First-principles data

orthorhombic BiZr8(021) slab in Cmcm
functional: r2SCAN
work function: 3.44 eV

orthorhombic Th3LaN4 in Cmmm
functional: r2SCAN+rVV10
bulk modulus K: 175 GPa

L21 InZrCu2
functional: r2SCAN
magnetic moment per atom: 0.00 μB/atom

cubic Mg3N2 in Pn-3m
functional: r2SCAN
bulk modulus K: 113 GPa

tetragonal Na3AsS4 in P-421c
functional: r2SCAN+rVV10
magnetic moment per atom: 0.00 μB/atom

monoclinic VNbCl6 in P2/m
functional: r2SCAN+U+rVV10
maximum atomic magnetic moment μ_max: 2.11 Bohr magnetons
volume magnetization μ_0M: 0.00 T
energetic preference for ferromagnetism over the lowest-lying alternative ordering: -3 meV per magnetic atom

Cd4Te3Se in Pmn21, (110) surface
functional: r2SCAN+rVV10
specific surface energy: 0.35 J m-2

cubic RuYLiH6 in F-43m
functional: r2SCAN
formation energy per atom: -0.62 eV/atom

LiHgPS4 in I-4
functional: HSE06
calculated band gap: 3.35 eV

monoclinic Y2O3
functional: r2SCAN
mass density: 5.45 g/cc
cohesion energy: 7.19 eV/atom
measured: density 5.43 g/cm³ (monoclinic); Y2O3 (Ia-3): cohesive energy 6.92 eV per atom

rhombohedral IrRbS2 in R-3m
functional: HSE06
calculated band gap: 2.28 eV

tetragonal YScP2O8 in I-4m2
functional: r2SCAN
formation energy per atom: -3.21 eV/atom

InP
functional: the RPA on the bulk modulus (on r2SCAN's orbitals)
B_RPA: 73 GPa
measured: bulk modulus 71 GPa (from measured elastic constants)

cubic Zn2Sb2O7 in Fd-3m
functional: derived from DFT (r2SCAN)
r2SCAN mean-field band gap underlying one-shot GW: 2.12 eV

ScCo2Si2 in I4/mmm
functional: r2SCAN
cell volume per atom: 13.4 Å3/atom

VCr2C2 in Cmcm
functional: PBEsol
formation energy per atom: -0.28 eV/atom

Co2NbGa in Fm-3m, double counting: fixed, kelvin: 600
functional: r2SCAN+DMFT at 600 K with a fixed double counting, paramagnetic
DMFT spectral gap in the paramagnetic state: 0.0 eV

orthorhombic Ru3Y2Ge5 in Ibam
functional: r2SCAN+rVV10
bulk modulus K: 153 GPa

Cu2ZrSn in Fm-3m, (210) surface
functional: r2SCAN
specific surface energy: 1.10 J m-2

Ti5Hg2C3 in R-3m
functional: r2SCAN
bulk modulus K: 152 GPa

orthorhombic Cu6La5 in Cmmm
functional: r2SCAN
modulus of rigidity: 11 GPa
Young modulus: 31 GPa

monoclinic ZrYNaS4 in P2/m
functional: r2SCAN
magnetic moment per atom: 0.00 μB/atom

monoclinic In2MoO10Te2 in P21/c
functional: r2SCAN
modulus of rigidity: 27 GPa
Young modulus: 67 GPa

CuPt-ordered AlGaAs2
functional: AFQMC on cohesion (against r2SCAN+rVV10)
AFQMC correction to the cohesive energy: -0.10 eV/atom